Computed values

At the HSE level, BiAuCaBa (space group F-43m, #216) shows a calculated lowest direct bandgap of 1.006 eV.
According to GW (G₀W₀@HSE06), chalcopyrite silver aluminum selenide has a calculated lowest direct bandgap of 2.759 eV. In experiments on it, the band gap is 2.55 eV.
According to HISS, Zn2SeTe (space group P3m1, #156) (under 0.5 GPa pressure) has a calculated lowest direct bandgap of 1.872 eV. When ZnSe0.5Te0.5 (alloy, F-43m) at ambient pressure is measured, the band gap is 2.12 eV.
At the DFT-LDA level, In2ScSbTe6 (space group Pm, #6) shows a calculated lowest direct bandgap of 0.910 eV.
At the DFT-LDA level, RbSnInBr4Cl2 (space group C2) (-0.8% biaxial strain in the (001) plane) shows a calculated lowest direct bandgap of 2.309 eV.
According to evGW0@r2SCAN, Ga8NP7 (space group P-4m2, #115) (fixed Al8NP7 cell) has a calculated lowest direct bandgap of 1.383 eV.
According to GW (G₀W₀@HSE06), Ge2Si (space group P3m1, #156) (-2.25% biaxial strain parallel to (0001)) has a calculated lowest direct bandgap of 2.047 eV.
At the HSE06+D3(BJ) level, SrCdAsI (space group R-3m) (+2% biaxial strain in the (0001) plane, other dimensions held) shows a calculated lowest direct bandgap of 1.367 eV, an elastic strain energy of 6.663 meV/atom and a mean biaxial stress (tension positive) of 1.649 GPa.